Q: What does PET-OMat-S (machine-learned potential) give for Re3Fe3Pt2 in Amm2?
A: The Hill-averaged shear modulus GH is 119.3 GPa and the VRH-averaged elastic modulus E is 289.2 GPa.

Q: What does GFN1-xTB (tight binding) give for Si₂CGe in P3m1 (-1% biaxial strain in the (10-10) plane)?
A: The V/N is 16 Å³/atom.

Task: estimate the PBEsol+D3(BJ) result for ordered Ga₀.₅Al₀.₅N in Cm (Cm order with 56% unlike pairs) (remark: doubtful: it includes the strain energy of another functional's geometry).
Answer: energy relative to the Cm ordering with 50% unlike pairs -1.292 meV per atom

Task: estimate the PET-OMAD-S+D3(BJ) (machine-learned potential) result for Y₂Sc₃InN₆ in C2/m.
Answer: lowest zone-centre optic mode frequency (negative when imaginary) 126.4 1/cm

Q: What does r2SCAN give for ordered Ta₀.₂₅Nb₀.₇₅C in Pmmm (+3% uniaxial strain along [001])?
A: The a-axis lattice constant is 3.138 Å, the cell length b is 4.453 Å, the c-axis lattice parameter is 6.523 Å, the density is 9.250 g/cc, the mean nearest-neighbour (NN) spacing is 2.226 Å and the shortest Nb–X distance (X in the first shell) is 2.226 Å.

Task: estimate the PBE result for CaBaTi₂O₆ in P4/mmm.
Answer: V/N 12 Å³/atom

Task: estimate the PBE+U result for Ba₃SmV₂O₈ in Amm2.
Answer: V/N 15 Å³/atom

Q: What does PBE give for L12 Zr₃Al?
A: The density is 5.938 g/cc, the mean nearest-neighbour (NN) spacing is 3.098 Å, the a-axis lattice constant is 4.381 Å and the average of the 12 shortest interatomic distances from the Zr site is 3.098 Å.
When it is measured, the density is 5.971 g/cm³ (X-ray density) and a = 4.372 Å (Cu3Au type).

Q: What does PET-OMAD-S (machine-learned potential) give for TiTaAl4 in Amm2 (+2% biaxial strain in the (010) plane, other dimensions held)?
A: The strain energy is 10.83 meV per atom and the average in-plane stress (σxx + σyy)/2 (tensile > 0) is 5.141 GPa.

Q: What does r2SCAN+D3(BJ) give for ordered MoS₁.₅Se₀.₅ in P3m1 (at 1.5 GPa)?
A: The V/N is 18 Å³/atom.

Q: What does PBE give for purple plague (AuAl₂) (at 6 GPa)?
A: The electronic density of states near the Fermi level (within about 0.2 eV) is 0.297 states/eV per atom and the average Fermi velocity is 11.01 10⁵ m/s.

Task: estimate the PBE result for ScGaO₃ in Cm (on the lattice of InGaO3).
Answer: mean nearest-neighbour (NN) spacing 1.980 Å and avg. 1NN shell distance (Sc site) 2.105 Å

Q: What does PBE+D3(BJ) give for trigonal Te?
A: The V/N is 32 Å³/atom.
As measured, it has a volume of 33.99 Å³/atom (diffraction).

Task: estimate the PET-OMAD-S (machine-learned potential) result for SnGe4SeTe4 in Cm (+1% biaxial strain in the (010) plane).
Answer: V/N 27 Å³/atom

Task: estimate the revPBE result for ZrSiC₂ in P6₃mc.
Answer: calculated Eg^dir 0.991 eV

Q: What does PBEsol give for B1 BaTe?
A: The calculated Eg is 1.4 eV.

Task: estimate the LDA result for antifluorite K₂O (+1.6% uniaxial strain along [111], other dimensions held) (remark: without LO-TO splitting).
Answer: highest phonon wavenumber at q = 0 (without LO–TO splitting) 235 1/cm

Q: What does PBE give for TaWS₄ in P-6m2 (+0.5% biaxial strain in the (0001) plane)?
A: The electronic density of states near the Fermi level (within about 0.2 eV) is 0.387 states/eV per atom.

Task: estimate the PET-OMat-S (machine-learned potential) result for Mn2FeNi3 in Pmmm (+6.75% shear strain between [010] and [100]).
Answer: strain energy 17.18 meV per atom and shear stress σs 6.905 GPa

Task: estimate the LDA result for Nb₂CoAlS₂ in Pm (-1.5% uniaxial strain along [100], other dimensions held).
Answer: electronic density of states near the Fermi level (within about 0.2 eV) 0.379 states/eV per atom

Task: estimate the PBEsol result for GaInAsSb in P3m1.
Answer: Hill-averaged shear modulus GH 27.50 GPa, VRH-averaged elastic modulus E 70.39 GPa, second-order elastic constant C11 93.97 GPa, second-order elastic constant C12 38.09 GPa, second-order elastic constant C13 25.67 GPa and second-order elastic constant C33 112.6 GPa

Q: What does PBEsol give for CeZrNi₄ in F-43m (+3% uniaxial strain along [111])?
A: The a-axis lattice constant is 7.009 Å, the density is 8.998 g/cc, the mean nearest-neighbour (NN) spacing is 2.594 Å, the shortest Ce–X distance (X in the first shell) is 2.874 Å, the maximum distance from Ce to its first-shell neighbors is 3.070 Å and the average lateral strain is -0.844 %.

Task: estimate the PBE+D3(BJ) result for Cs2CdSe2O6 in R-3m (remark: doubtful: it includes the strain energy of another functional's geometry).
Answer: ΔHf -1.2 eV atom⁻¹

Task: estimate the PBEsol result for Mg₄CdZnAs₄ in Pm (-1.5% biaxial strain in the (100) plane, other dimensions held).
Answer: average electron effective mass 0.21 m_0

Q: What does PET-MAD-S 1.6 (machine-learned potential) give for Hf2Ti2C3N in R3m?
A: The bulk elastic modulus is 229 GPa.

Task: estimate the MACE-MPA-0 (machine-learned potential) result for Ca₃Cu₈ in Im-3m.
Answer: V/N 17 Å³/atom

Task: estimate the GLLB-SC result for ordered W₀.₅Mo₀.₅Se₂ in Pmma (+3% biaxial strain in the (100) plane).
Answer: calculated Eg 1.1 eV
When W0.5Mo0.5Se2 (monolayer, P63/mmc) is measured, the optical gap is 1.57 eV (monolayer, 300 K, photoluminescence).

Task: estimate the PBE result for Tl₂LiInCl₆ in P-3m1 (-1% uniaxial strain along [0001]).
Answer: average lateral strain 0.003 %

Q: What does GW (G₀W₀@PBEsol) give for YZnGaO₄ in R3m (+1.6% biaxial strain in the (10-10) plane)?
A: The calculated Eg^dir is 4.157 eV.

Task: estimate the CHGNet 0.3.0 (machine-learned potential) result for ordered W₀.₅Mo₀.₅O₃ in P4/mmm.
Answer: bulk elastic modulus 199 GPa

Q: What does r2SCAN give for Li₂AgIn in Fm-3m?
A: The second-order elastic constant C44 is 40.69 GPa and the Poisson's ratio from the Hill-averaged bulk and shear moduli is 0.294.

Q: What does HSE06@PBE give for LiHS in Pmc2₁ (-3% uniaxial strain along [010], other dimensions held)?
A: The calculated Eg^dir is 4.559 eV.